Simulation summary

| compound | space group | method | volume [Å³ per atom] | lab value |
|---|---|---|---|---|
| InSb<sub>4</sub>Se<sub>7</sub> | P-3m1 | r2SCAN+rVV10 | 27 | - |
| 9R-BaGeO<sub>3</sub> | - | HSE06 | 13 | - |
| Y<sub>3</sub>AlO | Pm-3m | r2SCAN | 21 | - |
| Cu<sub>2</sub>Ga<sub>3</sub> | P-3m1 | r2SCAN | 15 | - |
| BaIn2Te4 | Cccm | r2SCAN+rVV10 | 38 | - |
| BaSb<sub>2</sub>O<sub>6</sub> | P-31m | PBE0 | 16 | volume 15.59 Å³/atom (294 K, diffraction) |
| alpha-Zn<sub>3</sub>V<sub>2</sub>O<sub>8</sub> | - | r2SCAN | 11 | - |
| Tb5Ni2Sb | I4/mcm | r2SCAN+rVV10 | 24 | - |
| Tl<sub>2</sub>TiO<sub>3</sub> | Pnma | r2SCAN+U | 19 | - |
| Cs<sub>3</sub>Ni<sub>2</sub>F<sub>7</sub> | I4/mmm | r2SCAN+U | 17 | - |
| Mg<sub>3</sub>Mn<sub>5</sub>O<sub>4</sub>(BO<sub>3</sub>)<sub>4</sub> | P1 | r2SCAN | 10 | - |
| Ta3Mn2 | P4/mmm | r2SCAN | 15 | - |